Simulation summary

In the lab, GeSe0.5S0.5 (alloy, Pnma) shows a smallest direct gap of 1.38 eV (polarised absorption and photoreflectance). At the HSE level, ordered GeSe0.5S0.5 (Pmc21, orthorhombic) shows a computed Eg^dir of 1.61 eV. According to GGA-PBE, LaRh2Ga3 (P6/mmm, hexagonal) has a crystal density of 8.38 g/cm³, a decomposition energy ΔEd (compound minus competing phases) of 45 meV/atom, a crystal binding energy relative to isolated atoms of 4.63 eV atom⁻¹ and an electronic DOS g(EF) of 0.85 per eV per atom. At the r²SCAN level, SmAuAs2 (Pnma, orthorhombic) shows a formation enthalpy of -0.87 eV atom⁻¹. At the r²SCAN+rVV10 level, PbPo (Fm-3m, cubic) shows a magnetization M of 0.00 Bohr magnetons per atom. Measurements on Cr2O3 (R-3c) find a bulk modulus of 238 GPa (eskolaite, isothermal). According to GGA-PBE, alpha-Cr2O3 has a bulk modulus K of 207 GPa. According to a study of an altermagnet's splitting in HSE06 (with r²SCAN+U's k-mesh correction), BiCrO3 (R3c, rhombohedral) (remark: from a coarse k-mesh) has a mean altermagnetic spin-splitting energy calculated with the HSE06 hybrid functional of 0.042 eV. According to r²SCAN, CaCu(CO3)2 (P-1, triclinic) has a formation enthalpy of -1.79 eV atom⁻¹. In experiments on MgV2O6 (C2/m), the volume is 11.28 Å³/atom (diffraction). According to r²SCAN, MgV2O6 (I4/mmm, tetragonal) has an atomic volume of 27.5 A^3/atom.